DFT results

PET-OMat-S (machine-learned potential) gives Hf4AgN2S in P-6m2, no. 187 an elastic constant C44 of 78.70 GPa, a ν (Hill average) of 0.280, a polycrystalline longitudinal sound velocity of 4.624 km s⁻¹, a shear sound speed (polycrystalline) of 2.557 km s⁻¹ and a θD^el of 341.6 K. DFT (PBEsol) predicts that ZnAl2SnP4 in I-42m, no. 121 (cell parameters taken from ZnAl2SnAs4) (remark: without LO-TO splitting) has a highest Γ-point phonon frequency of 366 1/cm. In experiments on Cd0.5Ca0.5O (alloy, Fm-3m), the optical gap is 2.83 eV. DFT (PBEsol) predicts that CaCdO2 in P3_121, no. 152 has a calculated bandgap of 1.57 eV. MACE-MPA-0+D3(BJ) (machine-learned potential) predicts that Ba2LaTaO6 in R-3, no. 148 has a volume of 16.3 Å³ per atom. r2SCAN+rVV10 gives SrCaPd2Zn in Imm2, no. 44 a volume of 22.2 Å³ per atom. DFT (PBEsol) gives ScZr4Cd in Cmmm, no. 65 a Hill shear modulus of 21.86 GPa, a Hill Young's modulus EH of 60.41 GPa, a ν (Hill average) of 0.382, a polycrystalline longitudinal sound velocity of 4.147 km s⁻¹, a shear sound speed (polycrystalline) of 1.815 km s⁻¹ and a θD^el of 218.5 K. M06-2X gives double perovskite K2LiAlH6 (1.5 GPa) a calculated minimum direct band gap of 6.670 eV. r2SCAN+rVV10 predicts that Co2MnNiB2 in Fmm2, no. 42 ([001]–[100] shear strain: +2.25%) has a magnetization M of 1.08 μB/atom. r2SCAN+rVV10 gives ScTiPd2 in P4/mmm, no. 123 a calculated bandgap of 0.00 eV. DFT (r2SCAN) gives WTaSi2 in P-6m2, no. 187 a volume of 15.4 Å³ per atom. DFT (r2SCAN) predicts that ordered Hg0.75Zn0.25Se in R3m, no. 160 has an E_form of -0.38 eV/atom. DFT (PBEsol) gives Al3AsSb2 in Imm2 (at 3 GPa) (remark: without LO-TO splitting) a highest Γ-point phonon frequency of 364 1/cm. DD-PBE0 predicts that Zn2CdTeO6 in R3, no. 146 has a calculated bandgap of 3.43 eV. When unstrained YCuO2 (delafossite, R-3m) is measured, a = 3.533, c = 17.136 Å. DFT (PBEsol) predicts that 3R delafossite YCuO2 (+2.4% isotropic strain within the (0001) plane) has a unit-cell parameter a of 3.596 angstrom, a cell length c of 16.67 angstrom, a ρ_calc of 4.922 g/cm^3, a mean nearest-neighbour (NN) spacing of 1.926 angstrom, a shortest Cu–X distance (X in the first shell) of 1.803 angstrom and a distance from Cu to its farthest first-shell neighbor of 1.803 angstrom. mBEEF predicts that Ti6PdIn in Pm-3, no. 200 (remark: doubtful: the average over energy may be far from the value at the Fermi level itself, and can even change the other way) has an average DOS within approximately ±0.2 eV of the Fermi level of 1.143 states/eV per atom. DFT (PBEsol) predicts that Cu3Ag in I4/mmm, no. 139 (cell parameters taken from Cu3In) (remark: without LO-TO splitting) has a highest Γ-point phonon frequency of 199 1/cm.